{"formula": "BaZrO₃ (barium zirconium oxide)", "sg": "I4/mcm", "xc": "SevenNet-0+D3(BJ) (machine-learned potential)", "volume [Å³ per atom]": 15.1, "measured": "BaZrO3 (Pm-3m): volume 14.73 Å³/atom (diffraction)"}